Calculated properties

We ran rVV10 on 1T-VSe2 in P-3m1 (+1.5% shear strain between [1-100] and [11-20]) and found that its net magnetization is 0.26 μ_B/atom.
We ran HSE06 hybrid DFT on NiCN2 in Cmcm and found that its computed band-gap energy is 3.44 eV.
We ran PBEsol+U on NiK2F2Br2 in C2/m and found that its net magnetization is 0.29 μ_B/atom.
We ran r2SCAN meta-GGA on argutite (GeO2) and found that its static relative permittivity is 12.9. When it is measured, the static permittivity is 14.5 (single crystal, in the basal plane, infrared reflectance).
We ran RPA@r²SCAN on BiInTe2 in R3m and found that its ΔHf is -0.23 eV/atom.
We ran SG4 on Ni3Cu2La in P6/mmm and found that its near-Fermi-level density of states (DOS, window half-width ≈ 0.2 eV) is 0.584 states/eV per atom.
When Sc3CoAl3Ge2 in P-62m (+0.5% biaxial strain in the (10-10) plane) is calculated with SevenNet-l3i5 (machine-learned potential), the ΔE vs. the undeformed cell is 0.425 meV atom⁻¹ and the mean in-plane stress (negative in compression) is 0.798 GPa.
When BiSrCdAsO6 in R3 is calculated with PET-MAD-S 1.6 (machine-learned potential) (remark: without LO-TO splitting), the highest-frequency Γ mode without LO–TO splitting is 695 cm^-1.
We ran r²SCAN+D3(BJ) on C5Sb4 in R3c (remark: doubtful: two programs disagree under rVV10) and found that its cell length a is 8.839 Å.
We ran SG4 on AlGa6AsSb6 in Imm2 (+0.5% strain applied along the [100] axis) and found that its V/N is 27.6 Å^3/atom.
We ran SOGGA on AlPt2Sc3 in Immm and found that its V/N is 18.4 Å^3/atom.
When Al2Ni3PdTi2 in P-4m2 is calculated with SCAN+rVV10, the ΔHf is -0.74 eV/atom.
When GaAl2P2As in Imm2 is calculated with PBEsol on HSE06 bands with spin–orbit coupling, the orientation-averaged electron mobility at 300 K is 392.5 cm²/Vs and the μh (300 K, directional average) is 216.1 cm²/Vs.
We ran DFT (PBEsol) on CoIrSc2 in Fm-3m and found that its V/N is 15.5 Å^3/atom.
When Al2In2P3As in R3m (uniaxial strain ∥ [0001]: +2%, transverse dimensions constant) is calculated with r2SCAN meta-GGA, the ΔE vs. the undeformed cell is 4.306 meV atom⁻¹ and the σ (uniaxial, tension positive) is 2.882 GPa.
We ran MS1 on MnOs2Al3 in Cmmm (on the lattice of MnFe2Al3) and found that its near-Fermi-level density of states (DOS, window half-width ≈ 0.4 eV) is 0.685 states/eV per atom and its highest spin moment of any atom is 2.954 Bohr magnetons.
When InNi2Ta in Fm-3m is calculated with MACE-MPA-0 (machine-learned potential), the ΔHf is -0.16 eV/atom.
When GaAlO2Cl2 in Pmm2 is calculated with HSE06+D3, the ρ_calc is 3.520 g/cc, the mean nearest-neighbor separation is 2.035 Å, the cell length a is 3.191 Å, the b is 3.667 Å, the c-axis lattice parameter is 8.048 Å and the mean bond length between the Ga site and its 6 nearest neighbours is 2.101 Å.
We ran DFT (PBEsol) on beta-TeO3 (+2.4% (0001) biaxial strain, out-of-plane dimension fixed) (remark: doubtful: two programs disagree under PBEsol) and found that its computed band-gap energy is 1.05 eV. As measured, unstrained TeO3 (VF3-type rhombohedral (phase I, beta-TeO3), R-3c) has a band gap of 3.25 eV (powder).
We ran MACE-MPA-0 (machine-learned potential) on AgCu4Sn in F-43m and found that its speed of sound (longitudinal, polycrystalline) is 3.835 km/s, its transverse acoustic velocity vT in polycrystalline form is 1.873 km/s and its Debye temperature from elastic wave velocities is 254.9 K.
When TaNiGa in F-43m is calculated with HSE06 hybrid DFT (remark: without LO-TO splitting), the highest-frequency Γ mode without LO–TO splitting is 275 cm^-1.
When Li5Mn in Cmmm is calculated with DFT-LDA (remark: not the ground state), the near-Fermi-level density of states (DOS, window half-width ≈ 0.2 eV) is 0.814 states/eV per atom, the DOS spin polarization near EF is -43.56 % and the highest spin moment of any atom is 3.927 Bohr magnetons.
When Mg2SrO3 in Immm is calculated with DFT-LDA, the ΔHf is -3.06 eV/atom.
When Al2InP2Sb in I-4m2 is calculated with HSE06 hybrid DFT, the computed smallest direct gap is 1.639 eV.